With r2SCAN, we obtain for In8AlGaAs10 (space group Cm) (-2% uniaxial strain along [010]) a volume per atom of 27.0 Å^3/atom.
Calculations on scheelite-type LuVO4 with PBEsol yield a volume per atom of 11.2 Å^3/atom. In the lab, LuVO4 (I41/amd) shows a volume of 12.80 Å³/atom (298 K, diffraction).
With HSE06, we obtain for the magnesium indium tin arsenide MgIn2SnAs4 (space group Fmm2) a volume per atom of 28.0 Å^3/atom.
Calculations on B1 TlCl ((110) biaxial strain, ε = +1%) with HSE06 yield a volume per atom of 34.8 Å^3/atom. Experiment gives unstrained TlCl (Pm-3m) a volume of 29.68 Å³/atom (diffraction).
With PBEsol, we obtain for the chromium silver selenide CrAg3Se4 (space group P-43m) a volume per atom of 28.0 Å^3/atom.
With r²SCAN+SOC, we obtain for In3P2Sb (space group I4/mmm) a volume per atom of 23.4 Å^3/atom.
With PET-OMat-S (machine-learned potential), we obtain for WFeB2 (space group Pnma) (+2% uniaxial strain along [001]) a volume per atom of 9.3 Å^3/atom.
With MACE-MPA-0 (machine-learned potential), we obtain for Sr2Ni2CP2 (space group C2/m) a volume per atom of 18.3 Å^3/atom.
With r²SCAN+D3(BJ), we obtain for Cu3BiO4 (space group P63/mmc) a volume per atom of 13.4 Å^3/atom.
Calculations on bcc Tl with r2SCAN yield a volume per atom of 30.0 Å^3/atom. In experiments on it, the volume is 29.25 Å³/atom (diffraction).
Calculations on Hf8Ru3Au (space group P4/mmm) with r2SCAN yield a volume per atom of 18.9 Å^3/atom.
With PBEsol, we obtain for CuFeBi (space group P4/nmm) (+0.8% uniaxial strain along [001]) a volume per atom of 16.9 Å^3/atom.
Calculations on Sr3SiH2 (space group Cmcm) with PBEsol yield a volume per atom of 24.4 Å^3/atom.
Calculations on the titanium tin telluride TiSnTe4 (space group Cmc21) with rev-vdW-DF2 yield a volume per atom of 29.9 Å^3/atom.
With HSE06, we obtain for the Ba-La-Hg compound BaLa2Hg4 (space group Immm) a volume per atom of 31.2 Å^3/atom.
With r2SCAN, we obtain for the barium zirconium nitride BaZrN2 (space group R-3m) a volume per atom of 15.9 Å^3/atom.